How well do first-principles methods describe Ba2P2S6 (P21/c)?

Band gap: calculated: r²SCAN 3.55 eV; an optimally tuned hybrid with spin-orbit coupling 5.12 eV; PBEsol 3.06 eV; r²SCAN+rVV10 3.55 eV; revPBE 3.20 eV; HSE06@PBE 4.22 eV; HSEsol 4.18 eV; PBE 3.06 eV; HSE06 4.28 eV; DD-r²SCANH with spin-orbit coupling 5.01 eV | measured: 4.3 eV (powder, 295 K, UV-vis diffuse reflectance)
Volume: calculated: PBEsol 24.96 Å³/atom; r²SCAN+rVV10 25.5 Å³/atom; HSE06 26.72 Å³/atom; PBE 27.07 Å³/atom; MACE-MPA-0 (machine-learned potential) 27.12 Å³/atom; r²SCAN 26.43 Å³/atom; HSEsol 25.33 Å³/atom | measured: 25.44 Å³/atom (diffraction)